Simulation summary

NbSi2Y [Pmc2_1, #26] / revPBE (remark: doubtful: it includes the strain energy of another functional's geometry) / formation energy from the elements: -0.62 eV atom⁻¹
CaCdS3Zn [P3m1, #156], -1% biaxial strain in the (0001) plane / vdW-DF-C09 / average volume per atom: 24.6 A^3/atom
TiO2 [P42/nmc] / PET-MAD-S 1.6+D3(BJ) (machine-learned potential) / average volume per atom: 9.8 A^3/atom; vs observed: TiO2 (P42/mnm): volume = 10.41 Å³/atom (diffraction)
Bi4O8PbSr [Amm2, #38] / MACE-MPA-0 (machine-learned potential) / formation energy from the elements: -1.53 eV atom⁻¹
CHfN4Zr4 [R-3m, #166], +4.5% uniaxial strain along [0001], other dimensions held / LDA / average nearest-neighbor distance ⟨dNN⟩: 2.288 Å / shortest Hf–neighbor distance in the first coordination shell: 2.263 Å / longest Hf–neighbour distance in the first coordination sphere: 2.263 Å
ordered Ge0.375Si0.625 [Cm, #8] / PBEsol (remark: doubtful) / electron effective mass: 0.26 mₑ
AgW [Pm-3m, #221] / PBEsol / average volume per atom: 16.0 A^3/atom
AlB5P6 [Amm2, #38] / PBE+D3(BJ) / average volume per atom: 16.3 A^3/atom
KNaTaNbO6 [Pmmm], -2.4% biaxial strain in the (100) plane, other dimensions held / PBEsol (remark: doubtful) / harmonic mean of the directional hole effective masses: 1.481 mₑ
PdP2 [C2/c] / LDA (remark: without LO-TO splitting) / highest Γ-point phonon frequency: 473 cm^-1
Sb2Se2Te [R3m] / rev-vdW-DF2 / average volume per atom: 28.9 A^3/atom; vs observed: volume = 28.79 Å³/atom (diffraction)
FeMnPdPt [Cmmm, #65] / MACE-MPA-0 (machine-learned potential) / formation energy from the elements: -0.14 eV atom⁻¹